crystal; symmetry; system; theory; remark; result; experiment
B1 GeC; -; -; LDA+SOC; -; "electronic density of states near the Fermi level (within about 0.2 eV) 0.451 states/eV per atom; average band velocity magnitude at E_F 7.079 10⁵ m/s"; -
RbLaSi4; Pmmm, no. 47; -; PET-OMat-S (machine-learned potential); -; lowest zone-center optical phonon frequency (negative if imaginary) 59.04 cm-1; -
cubic double perovskite Ba2CaMoO6; -; +1.5% equibiaxial strain in (001); PBE; doubtful; hole effective mass (harmonic mean over directions) 1.892 mₑ; -
NiH; Fm-3m; -; revPBE; -; average band velocity magnitude at E_F 3.982 10⁵ m/s; -
zinc-blende CdO; -; -; PBEsol; -; average volume per atom 16.3 A^3/atom; CdO (Fm-3m): volume 12.95 Å³/atom (diffraction)
Ca2AlTaO6; I4/m, no. 87; under 16 GPa pressure; MACE-MPA-0 (machine-learned potential); -; average volume per atom 10.6 A^3/atom; -
FeNbSe4; -; freestanding sheet; vdW-DF; -; electronic density of states near the Fermi level (within about 0.2 eV) 0.277 states/eV per atom; -
YGaO3; R32, no. 155; -; r²SCAN; -; average electron effective mass 0.39 mₑ; -